First-principles data

With G0W0 from r²SCAN, before the exciton, we obtain for Mg2CoH5 (space group P4/nmm) a computed QP gap Eg (G₀W₀, no e–h interaction) of 1.02 eV.
Calculations on CaScAs2 (space group R-3m) (no spin) with DFT-r2SCAN yield a ΔHf of -1.31 eV atom⁻¹.
Calculations on BNI (space group P21/c) with rev-vdW-DF2 yield a computed band gap Eg of 0.61 eV.
Calculations on LaInS2 (space group R-3m) with r²SCAN+rVV10 yield a mean atomic volume of 28.5 Å3/atom.
Calculations on ScMnNi2 (space group Fm-3m) with DFT-r2SCAN yield a highest magnetic moment on any atom of 3.91 Bohr magnetons, a magnetisation μ0M of 1.05 T and a magnitude of the spin polarization at the Fermi level of 38 %.
With DFT-r2SCAN, we obtain for IrGe3 (space group Im-3) a mass density of 8.49 g/cc, a decomposition energy ΔEd (compound minus competing phases) of 271 meV per atom, an E_coh per atom of 4.62 eV atom⁻¹ and a DOS at the Fermi level of 0.74 per eV per atom.
Calculations on LiVSe2 (space group P-3m1) with r²SCAN+rVV10 yield a mass density of 4.90 g/cc, a decomposition energy ΔEd (compound minus competing phases) of 0 meV per atom, an E_coh per atom of 4.15 eV atom⁻¹ and a DOS at the Fermi level of 0.18 per eV per atom.
With DFT-HSE06, we obtain for NaLi2Bi (space group Fm-3m) a computed direct band gap of 1.13 eV.
With r²SCAN+rVV10, we obtain for Ba2PCl (space group Pnma) a mass density of 4.15 g/cc, a decomposition energy ΔEd (compound minus competing phases) of 47 meV per atom and an E_coh per atom of 4.28 eV atom⁻¹. When Ba2PCl (anti-α-NaFeO2 type, R-3m) is measured, the density is 4.01 g/cm³.
With DFT-r2SCAN, we obtain for Fe7Pt (space group Im-3m) a mass density of 9.84 g/cc, a decomposition energy ΔEd (compound minus competing phases) of 0 meV per atom, an E_coh per atom of 4.91 eV atom⁻¹ and a DOS at the Fermi level of 0.33 per eV per atom.
With r²SCAN+D4, we obtain for SbBO3 (space group P21) a Sb s-orbital contribution to the top of the valence band of 19 %.
Calculations on Rb2Mn2OSe2 (space group I4/mmm) with DFT-r2SCAN yield a mass density of 4.66 g/cc, a decomposition energy ΔEd (compound minus competing phases) of 123 meV per atom and an E_coh per atom of 3.61 eV atom⁻¹.
Calculations on MgMn5Te8 (space group P-3m1) with DFT-HSE06 yield a highest magnetic moment on any atom of 4.57 Bohr magnetons, a magnetisation μ0M of 0.15 T and a min(E_non-FM) − EFM of -78 meV per magnetic atom.
With r²SCAN+U+rVV10, we obtain for TiOBr (titanium oxybromide) (space group Pmmn) a ΔHf of -2.44 eV atom⁻¹.
Calculations on Ba3V2S8 (space group R-3m) with DFT-r2SCAN yield a mean atomic volume of 26.3 Å3/atom.
Calculations on EuNi3Cu2 (space group P6/mmm) with the Hubbard-I limit (on PBEsol, with multiplets scaled to measurement) yield a Hubbard-I f-ion valence of 3 and a VB → f electron transfer energy in the Hubbard-I limit of 0.3 eV.
Calculations on half-Heusler HfCoAs with DFT-HSE06 yield a computed direct band gap of 2.35 eV.
Calculations on PaSe2Cl (space group P21/m) with DFT-r2SCAN yield a computed direct band gap of 0.68 eV.
With DFT-HSE06, we obtain for PbTaF7 (space group P21/m) a computed direct band gap of 6.96 eV.
Calculations on Cs2CaCl4 (space group I4/mmm) with DFT-HSE06 yield a computed band gap Eg of 6.42 eV.
With DFT-PBE, we obtain for Na3Mn2SbO6 (space group C2/m) a net magnetization of 0.00 μB per atom.
With DFT-r2SCAN, we obtain for ScPtZn (space group Cmcm) a G of 53.2 GPa and an elastic modulus of 141 GPa.
With DFT-HSE06, we obtain for LuHf2TaO8 (space group I-42m) a computed band gap Eg of 5.93 eV.
With r²SCAN+rVV10, we obtain for CsNiPdF5 (space group Imma) a G of 17 GPa and an elastic modulus of 45 GPa.